At the HSE06@PBE level, LaSi₂NbO₈ (I4̄m2, #119) (+0.8% (100) biaxial strain) shows a computed minimum direct band gap of 4.372 eV.
According to PET-MAD-S 1.6 (machine-learned potential), TaNbN2 (P-6m2) (+2% biaxial strain in the (11-20) plane) (remark: without LO-TO splitting) has a highest Γ-point phonon frequency of 614 1/cm.
According to DFT (LDA), MgSiAs₂ (Pna2₁, #33) has an effective mass of electrons of 0.37 mₑ.
According to DFT-PBEsol, Cd₂Hg₂ZnSe₅ (Imm2, #44) (cell parameters taken from Cd₂Hg₂ZnS₅) (remark: doubtful: the gap is so narrow that the bands may be crossed or inverted) has a computed minimum direct band gap of 0.075 eV.
According to DFT-PBE, Ti₂Fe₂Pb (P4/mbm, #127) has a net spin moment of 0.55 μB/atom.
According to MACE-MPA-0 (machine-learned potential), BiRuO₃ (R3c, #161) (-3% (0001) biaxial strain) (remark: doubtful: it relaxed to a cell whose proportions differ from the given one's by over 8%) has a volume per atom of 12.7 Å³ per atom.
At the DFT-PBEsol level, Zr₂TaNbSi₄ (P2/m, #10) (-1% (100) biaxial strain) shows a DOS within ~0.2 eV of EF of 0.566 states/eV per atom, a strain energy per atom of 1.159 meV/atom and an average in-plane stress (σxx + σyy)/2 (tensile > 0) of -1.157 GPa.
At the GFN1-xTB (tight binding) level, ordered MoS₁.₅Se₀.₅ (P3m1, #156) (remark: doubtful: it relaxed to a cell whose proportions differ from the given one's by over 8%) shows a volume per atom of 18.5 Å³ per atom.
According to HSE06@PBE, SrCaHfZrO₆ (F4̄3m, #216) (pressurized to 12 GPa) has a computed VBM–CBM gap of 5.50 eV.
At the DFT-r2SCAN level, Ba3HfTi2O9 (P4/mmm) shows an effective mass of electrons of 0.71 mₑ.
According to rVV10, MgSnS₂ (P4/nmm, #129) (pressurized to 6 GPa) (remark: doubtful: the gap is so narrow that the bands may be inverted) has a hole conductivity effective mass (directional harmonic mean) of 0.694 mₑ.
At the rSCAN level, CuAl2-type CrSb₂ (spins antiparallel between neighbouring (100) planes) shows a net spin moment of 0.00 μB/atom. Experimentally, CrSb2 (I4/mcm) has a saturation moment per atom of 0.4 μB (saturation moment).